Calculated properties

GGA-PBEsol gives the (101) surface of HfZrN2 (I41/amd) (8.1 Å film) a work function φ of 2.68 eV. GGA-PBEsol predicts that a (100) slab of BS4V (I-4, No. 82) (film 5.0 angstroms in thickness) has a mean nearest-neighbour distance of 1.981 Å, a geometric slab thickness excluding atomic radii of 2.389 Å and a shortest interatomic contact of 1.949 Å. r²SCAN predicts that Sr substituting for La (SrLa) in LaIrSi3 (lanthanum iridium silicide) (I4mm, No. 107) (substituted fraction x = 1/5) has an electronic DOS in a window of about ±0.4 eV centered on the Fermi energy of 0.283 states/eV per atom. rVV10 gives the (010) surface of VGeSn (Fdd2) (11.2 Å film) an electronic DOS in a window of about ±0.2 eV centered on the Fermi energy of 0.903 states/eV per atom, a spin polarization near the Fermi level of 11.28 % and a largest local spin magnetic moment μ_spin of 1.505 Bohr magnetons. PBE+D3(BJ) predicts that As2Se3 (C2/m, No. 12) has a lattice parameter a of 13.21 Å, a unit-cell parameter b of 3.747 Å, a unit-cell parameter c of 9.258 Å, a calculated density of 5.639 g/cm³, a mean nearest-neighbour distance of 2.537 Å and a conventional unit cell angle β of 96.08 deg. Experimentally, it has a = 13.37, b = 3.73, c = 9.31 Å (powder, diffraction, on the paper's own axes). Experimentally, As2Se3 (amorphous, glass) has a density of 4.69 g/cm³. DFT-LDA predicts that Li2Zn2AsP (P-4m2) has a calculated energy gap of 0.90 eV. GGA-PBE predicts that Cu3Au-type Pt3Ti (remark: doubtful) has an electronic DOS in a window of about ±0.2 eV centered on the Fermi energy of 0.390 states/eV per atom. DFT-LDA gives a neutral vacancy on the O sublattice (VO) in O4SiZr (I4_1/amd, No. 141) (36-atom simulation cell, with respect to the elemental phases) a defect formation energy of 6.19 eV. GGA-PBEsol predicts that Te substituting for As (next to 4 Ga) in InGa2As3 (Cm) (under +0.8% of biaxial strain in the (10-10) plane ({211} on the underlying cubic axes), 1 in 12) has a lattice parameter a of 7.219 Å, a unit-cell parameter b of 4.137 Å, a unit-cell parameter c of 10.17 Å, a mean dopant–neighbour distance over the 4 closest atoms of 2.716 Å and an atomic volume change ΔΩ/Ω_0 of 2.196 %. GGA-PBEsol predicts that BaPbTi2O6 (R3m) has an orientationally averaged electronic relative permittivity ε_r,∞ of 6.889, a long-wavelength index of refraction (isotropic average) of 2.625 and an extraordinary minus ordinary refractive index of -0.127. EAM (force field) gives TaAl4 intermetallic (C2/m, No. 12) (remark: doubtful: it relaxed to a cell whose proportions differ from the given one's by over 8%) a volume of 16.9 Å3/atom. GGA-PBEsol gives a neutral vacancy on the In sublattice (VIn) (site 3 of 4) in Al3BGaIn4N12Sc3 (P3, No. 143) (24 atoms/cell) a calculated maximum gap around the Fermi energy of 0.591 eV and a calculated HOMO-LUMO gap of 0.220 eV. r²SCAN gives the (10-10) surface of AgCu2 (P-3m1) (9.3 Å film) a mean nearest-neighbour distance of 2.516 Å, a geometric slab thickness excluding atomic radii of 7.583 Å and a shortest interatomic contact of 2.442 Å. r²SCAN+D3(BJ) gives a (11-20) slab of KYS2 (potassium yttrium sulfide) (R-3m, No. 166) (film 8.1 angstroms in thickness) a γ_surf of 0.88 J m-2. PBE0 predicts that a neutral Li interstitial in GaAl2N3 (P3m1) (24-atom cell) has a calculated HOMO-LUMO gap of 0.000 eV. GGA-PBEsol gives a (111) slab of Be3Mn intermetallic (Pm-3m, No. 221) (film 7.4 angstroms in thickness) a net spin moment of 0.01 Bohr magnetons per atom. PET-OMAD-S (machine-learned potential) gives WSn2 (P6222) a volume of 19.1 Å3/atom. GGA-PBEsol predicts that SiSn (R-3m, No. 166) (remark: doubtful) has an electronic DOS in a window of about ±0.4 eV centered on the Fermi energy of 0.251 states/eV per atom. r²SCAN gives TiSi (titanium silicide) (Cmmm, No. 65) an electronic DOS in a window of about ±0.4 eV centered on the Fermi energy of 0.526 states/eV per atom. GGA-PBE predicts that Sc3PbC (P4/mmm) (under -1.5% of biaxial strain in the (001) plane (on the ordered crystal's own axes)) has a lattice parameter a of 4.492 Å and a unit-cell parameter c of 4.583 Å. SevenNet-0+D3(BJ) (machine-learned potential) gives BaSrCa2F8 (barium strontium calcium fluoride) (P2/m, No. 10) a bulk modulus of 70 GPa. DFT-LDA predicts that a sheet of SSeW (R3m, No. 160) (4 layers thick) (remark: doubtful: the k-points may have missed a band edge, or a crossing of bands) has a conduction band minimum below the vacuum level of 3.53 eV. PET-OMat-S (machine-learned potential) gives P substituting for Te (PTe) (site 3 of 6) in Bi3SbTe6 (Cm, No. 8) (substituted fraction x = 1/18) (remark: doubtful: it includes the strain energy of another functional's geometry) a substitutional energy of 1.17 eV. BLYP predicts that a neutral vacancy on the Li sublattice (VLi) (site 1 of 2) in Li2TaNbO6 (lithium tantalum niobium oxide) (R3, No. 146) (40-atom simulation cell, with respect to the elemental phases) (remark: doubtful: it includes the strain energy of another functional's geometry) has a defect formation energy of 5.23 eV. GGA-PBEsol predicts that the (010) surface of TaVH (Cm) (6.4 Å film) has a geometric slab thickness excluding atomic radii of 5.411 Å and a shortest interatomic contact of 1.744 Å. PBE+D4 predicts that a neutral vacancy on the Hg sublattice (VHg) (site 3 of 3) in HgS (mercury sulfide) (P6_3mc, No. 186) (36 atoms/cell) (remark: doubtful) has a total magnetic moment per cell of 0.002 Bohr magnetons. DFT-LDA gives FePS3 (C2/m, No. 12) a largest local spin magnetic moment μ_spin of 3.054 Bohr magnetons. As measured, it has an ordered moment of 4.52 μB (monoclinic layered, single crystal, for Fe, 2 K, single-crystal neutron diffraction). r²SCAN predicts that As substituting for Si (AsSi) (site 5 of 7) in GeSi7Ta2W2 (Cm, No. 8) (doped with 14.3% arsenic) has a lattice parameter a of 8.007 Å, a unit-cell parameter b of 4.644 Å, a unit-cell parameter c of 9.273 Å, a mean dopant–neighbour distance over the 10 closest atoms of 2.681 Å and an atomic volume change ΔΩ/Ω_0 of 1.694 %. GGA-PBEsol predicts that a (311) slab of ThB6 (thorium boride) (Pm-3m, No. 221) (film 4.9 angstroms in thickness) has an electronic DOS in a window of about ±0.2 eV centered on the Fermi energy of 0.329 states/eV per atom. GGA-PBE predicts that Al substituting for Sn (AlSn) in ilmenite-type O3SnZn (R-3, No. 148) (substituted fraction x = 1/8) has a lattice parameter a of 5.334 Å, a unit-cell parameter c of 14.23 Å, a mean dopant–neighbour distance over the 6 closest atoms of 1.958 Å and an atomic volume change ΔΩ/Ω_0 of -2.071 %. SCAN predicts that a sheet of ReAg2Cl6 (R-3) (2 layers) has an IP of 6.71 eV. r²SCAN+rVV10 predicts that a sheet of As2O3 (Fdd2, No. 43) (layer count 1) has a conduction band minimum below the vacuum level of 1.83 eV.